Calculated properties

Formula & Symmetry & Case & Theory & Volume [Å³ per atom] & expt. \\
\hline
In$_9$SnBi$_2$ & P4/mmm & - & DFT-PBEsol & 27 & - \\
RhNi$_2$Cu$_2$Al$_5$ & P4mm & under biaxial strain of -1% in the (001) plane & DFT (r2SCAN) & 12 & - \\
PbAl$_2$SnO$_6$ & Amm2 & - & hybrid DFT (HSE06) & 11 & - \\
Au$_4$Zn$_2$Al & I4/mmm & under biaxial strain of +0.8% in the (001) plane & DFT-PBEsol & 17 & - \\
In$_2$BSbAs$_2$ & Imm2 & uniaxial [100] strain of -0.5% & DFT-PBEsol & 25 & - \\
pyrite-type PtSb$_2$ & Pa-3 & - & DFT-PBEsol & 22 & volume 22.28 Å³/atom (diffraction) \\
Hf$_3$Pd & Pm-3n & - & PET-OMat-S (machine-learned potential) & 20 & - \\
Pt$_2$AgIn$_4$ & R-3m & - & hybrid DFT (HSE06) & 22 & - \\